DFT results

Al₂GaPSb₂ in P3m1 (+3.6% biaxial strain in the (0001) plane) was studied in r²SCAN, where its energy difference ΔE with respect to the unstrained lattice equals 25.42 meV atom⁻¹ and its mean in-plane stress σ∥ (positive = tensile) equals 4.049 GPa.
211 MAX phase AlCTa₂ (-1.2% biaxial strain in the (10-10) plane) was studied in PBEsol, where its lowest optical phonon frequency at Γ (imaginary shown as negative) equals 66.93 cm⁻¹.
CoFeNi₂ in P4/mmm (+2% biaxial strain in the (001) plane) was studied in r²SCAN (remark: without LO-TO splitting), where its highest Γ-point phonon frequency equals 286 cm⁻¹.
AlFe₄GaSn₂ in Pmmm was studied in MACE-MPA-0 (machine-learned potential) (remark: doubtful: it relaxed to a cell whose proportions differ from the given one's by over 8%), where its lowest optical phonon frequency at Γ (imaginary shown as negative) equals 15.23 cm⁻¹.
Si₂Ta in Fddd was studied in MACE-MPA-0 (machine-learned potential), where its V/N equals 14.5 Å3/atom. In experiments on Si2Ta (P6422), the volume is 14.47 Å³/atom (diffraction).
Within r2SCAN+D3(BJ), Hf₂S₄Se₆Sn₃ in P3m1 is found to have a cell parameter a of 3.737 Å, a c of 30.56 Å, a volumetric mass density of 5.910 g cm⁻³ and an average nearest-neighbor distance of 2.633 Å.
CaMgO₂ in Pmmn was studied in HSE06+BSE, where its binding energy of the first direct exciton equals 0.675 eV and its n_BSE(589 nm) equals 1.915.
FNS in P4̄2₁c (at 1 GPa) was studied in rVV10 (remark: without LO-TO splitting), where its highest Γ-point phonon frequency equals 1096 cm⁻¹.